First-principles data

Compound  Space group  System  Theory  Remark  Result  measured
hexagonal SnPd  P63/mmc  -  r²SCAN  -  density of states within about 0.2 eV of the Fermi energy 0.462 states/eV per atom; mean Fermi speed 8.214 10⁵ m/s  -
gold (Au)  -  -  r²SCAN  -  density of states within about 0.2 eV of the Fermi energy 0.271 states/eV per atom; mean Fermi speed 14.22 10⁵ m/s; GH 18.83 GPa; aggregate Young's modulus Y (VRH) 54.29 GPa; elastic constant C11 170.8 GPa; elastic constant C12 148.4 GPa  shear modulus 27 GPa (fcc), Young's modulus 78.5 GPa (fcc, hard-drawn metal), C11 186 GPa (single crystal, 298 K, adiabatic), C12 161 GPa
monoclinic ZnCuO2  Cm  at 12 GPa  GGA-PBEsol  -  density of states within about 0.2 eV of the Fermi energy 0.688 states/eV per atom  -
beta1-trinickel silicide  -  -  GGA-PBEsol  doubtful  density of states within about 0.2 eV of the Fermi energy 0.452 states/eV per atom  -
tetragonal SnPbBa2O6  P4/mmm  -  r²SCAN  doubtful  density of states within about 0.2 eV of the Fermi energy 0.022 states/eV per atom  -
orthorhombic V2Nb3N5  Amm2  -  LAK  -  density of states within about 0.2 eV of the Fermi energy 0.090 states/eV per atom  -
hexagonal ReZrS4  P-6m2  -1% biaxial strain parallel to (0001)  r2SCAN+SOC  -  density of states within about 0.2 eV of the Fermi energy 0.568 states/eV per atom  -
orthorhombic titanium monosilicide (TiSi)  Cmmm  starting from the Amm2 structure  GGA-PBEsol  -  density of states within about 0.2 eV of the Fermi energy 0.541 states/eV per atom  -
trigonal HfSeTe  P3m1  -  rev-vdW-DF2  -  density of states within about 0.2 eV of the Fermi energy 0.124 states/eV per atom; GH 22.15 GPa; aggregate Young's modulus Y (VRH) 54.27 GPa; elastic constant C11 98.31 GPa; elastic constant C12 21.05 GPa; elastic constant C13 11.49 GPa  -
rhombohedral FeTlO3  R-3c  -  GGA-PBE  -  density of states within about 0.2 eV of the Fermi energy 0.486 states/eV per atom; electron spin polarization in an energy window around EF -49.07 %; largest local spin magnetic moment μ_spin 2.790 μ_B  -
monoclinic barium bismuthate  C2/m  shear strain of +1.12% between the [100] and [010] directions  PBE+D4  -  density of states within about 0.2 eV of the Fermi energy 0.044 states/eV per atom; E_strained − E_unstrained 0.235 meV atom⁻¹; shear component of the stress tensor 0.362 GPa  -
B2 cobalt aluminide  Pm-3m  -  AM05  -  density of states within about 0.2 eV of the Fermi energy 0.495 states/eV per atom; mean Fermi speed 3.110 10⁵ m/s  -